Computed values

DFT-r2SCAN run on RbCrSe2 (R3m) finished: K_0 = 48 GPa
DFT-r2SCAN run on MgNi2O5 (C2221) finished: largest local spin magnetic moment μ_spin = 1.016 μB
DFT-HSE06 run on TiPdSi (Pnma), substitutional Ge impurity at the Si site, 1 of 8 replaced finished: calculated electronic gap between occupied and empty levels = 0.000 eV
DFT-r2SCAN run on Mg4Cd3Hg3S2Se8 (Pm) finished: hole eff. mass (directional harmonic avg.) = 0.304 m_e, median energy of optical excitations = 5.360 eV, energy relative to the composition-weighted average of Mg2Cd3SSe4 and Mg2Hg3SSe4 in their R3m forms = 1.162 meV atom⁻¹
DFT-HSE06 run on Y2PdAg(110) slab (P4/mmm), 9.9-Å-thick slab finished: calculated VBM–CBM gap = 0.0 eV
DFT-PBEsol run on K4NaLiB2P4 (Cm) finished: mass per unit volume = 1.831 g cm⁻³, mean NN distance = 2.378 angstrom, lattice parameter a = 12.07 angstrom, lattice parameter b = 4.868 angstrom, lattice constant c = 11.89 angstrom, lattice parameter β (conventional cell) = 120.5 °
DFT-PBEsol run on Ag4Al7(001) slab (C2/m), 19.7-Å-thick slab finished: surface formation energy = 1.1 J/m^2
MS-PBEl run on La2GaAl7 (P4mm), neutral Al monovacancy (site 3 of 5), periodic cell with 30 atoms (remark: doubtful: the average over energy may be far from the value at the Fermi level itself, and can even change the other way) finished: average DOS within approximately ±0.4 eV of the Fermi level = 0.434 states/eV per atom
DFT-r2SCAN run on TiPt(100) slab (Pnma), 10.1-Å-thick slab finished: E_vac − E_F = 3.9 eV
HSEsol run on Hf2ZrRh (P4/mmm), neutral Zr self-interstitial, periodic cell with 32 atoms finished: average DOS within approximately ±0.4 eV of the Fermi level = 0.728 states/eV per atom
r2SCAN+SOC run on La2Sb (P4/nmm) finished: calculated VBM–CBM gap = 0.0 eV [measured: La2Sb (I4/mmm): band gap 0 eV (a metal, no gap)]
PBEsol+DMFT run on MnPt3(0001) slab (P63/mmc), 6.7-Å-thick slab finished: maximum long-time d-shell magnetic moment in the paramagnetic phase = 4.122 μB, max. instantaneous d moment = 4.202 μB
DFT-HSE06 run on Sc4CuC2Sb (P-6m2), substitutional Ga impurity at the Sb site, 1 of 4 replaced finished: energy of substitution = 0.2 eV
mBEEF run on Al4Sb3P (Imma) (remark: doubtful: it includes the strain energy of another functional's geometry) finished: energy relative to the composition-weighted average of AlP and AlSb in their P42/mnm forms = 47.30 meV atom⁻¹
DFT-HSE06 run on MgHgS2 (I-42d), substitutional As impurity at the S site, 1 of 16 replaced finished: calculated electronic gap between occupied and empty levels = 0.000 eV
rigid-ion Morse (force field) run on ScAlO3 (P21/m) finished: isotropic shear modulus μ (Hill approximation) = 71.01 GPa, Young's modulus (Voigt–Reuss–Hill average) = 186.3 GPa, Poisson's ratio from the Hill-averaged bulk and shear moduli = 0.311, aggregate compressional wave velocity V_P = 8.698 km s⁻¹, S-wave velocity of the polycrystalline material = 4.551 km s⁻¹, θ_D^el = 669.2 K [measured: ScAlO3 (Pnma): longitudinal speed of sound 9.25 km/s (polycrystal, bulk density 4.15 g/cm3); ScAlO3 (perovskite, Pnma): shear modulus 140 GPa (isotropic aggregate value), transverse speed of sound 5.72 km/s (isotropic aggregate value)]
SOGGA11 run on PtSe2 (R-3m), substitutional W impurity at the Pt site, 1 of 8 replaced (remark: doubtful: it includes the strain energy of another functional's geometry) finished: energy of substitution = 0.9 eV
rVV10 run on MgYPt2(110) slab (P4/mmm), 9.8-Å-thick slab (remark: doubtful: it includes the strain energy of another functional's geometry) finished: surface formation energy = 1.2 J/m^2
DFT-HSE06 run on TiRuIrAl, (110)-oriented slab, thickness ≈ 11 Å, In substituted for the outermost Al finished: calculated VBM–CBM gap = 0.0 eV
DFT (LDA) run on CaCdC4N4S4 (C2) (remark: doubtful) finished: m_e* = 1.64 m_e
rVV10 run on PtBr2I2 (C2/m), substitutional Te impurity at the Br site, 1 of 10 replaced finished: energy of substitution = 1.4 eV
DFT-r2SCAN run on LaYAsSb (R3m), neutral As-on-Sb antisite defect, periodic cell with 28 atoms finished: average DOS within approximately ±0.4 eV of the Fermi level = 0.110 states/eV per atom
GW (G0W0@r2SCAN) run on rhombohedral BiAlO3, substitutional Ag impurity at the Al site, 1 of 8 replaced (remark: doubtful) finished: calculated largest spacing between adjacent energy levels near the Fermi level = 2.096 eV
DFT (LDA) run on CoNi3 (P4/mmm) finished: average DOS within approximately ±0.2 eV of the Fermi level = 1.201 states/eV per atom, mean Fermi velocity ⟨v_F⟩ = 2.832 10⁵ m/s, spin polarization near the Fermi level = -69.96 %, largest local spin magnetic moment μ_spin = 1.663 μB [measured: CoNi3 (Fm-3m): ordered moment 1.9 μB (for Co, neutron diffraction)]
DFT-HSE06 run on Sn3PtS4Se4 (P3m1), substitutional Sb impurity at the Sn site (site 1 of 3), 1 of 9 replaced finished: calculated largest spacing between adjacent energy levels near the Fermi level = 0.570 eV, calculated electronic gap between occupied and empty levels = 0.000 eV
DFT-r2SCAN run on SrMgAg2Ga2 (P-3m1) finished: lattice parameter a = 4.505 angstrom, lattice constant c = 7.481 angstrom, mass per unit volume = 5.900 g cm⁻³, mean NN distance = 2.793 angstrom, shortest interatomic distance = 2.615 angstrom
DFT-PBEsol run on Ba3Cu2O5(010) slab (Immm), 4.0-Å-thick slab finished: VBM depth below vacuum = 3.3 eV
DFT-HSE06 run on GeBi2Te4 (R-3m), Mo substituting for Ge, 1 in 4 finished: calculated largest spacing between adjacent energy levels near the Fermi level = 0.887 eV, calculated electronic gap between occupied and empty levels = 0.000 eV, net spin magnetic moment per cell = 3.999 μB, largest local spin magnetic moment μ_spin = 2.676 μB [measured: undoped GeBi2Te4 (R-3m): band gap 0.23 eV]
r2SCAN+SOC run on HfNi2Si2 (I4/mmm) finished: average DOS within approximately ±0.4 eV of the Fermi level = 0.538 states/eV per atom
PET-OMat-S (machine-learned potential) run on W3TaNb2Pt6 (C2/m) finished: K_0 = 254 GPa
AM05 run on Co5Ni2 (C2/m), (001) surface, 10.8 Å film (remark: doubtful: it includes the strain energy of another functional's geometry) finished: surface formation energy = 3.3 J/m^2
DFT-r2SCAN run on Sr3CoRuO6 (R-3c), substitutional Fe impurity at the Ru site, 1 of 4 replaced finished: lattice parameter a = 9.610 angstrom, lattice constant c = 10.90 angstrom, average bond length at the dopant site (6 nearest neighbors) = 1.921 angstrom, atomic volume change ΔΩ/Ω_0 = -1.209 %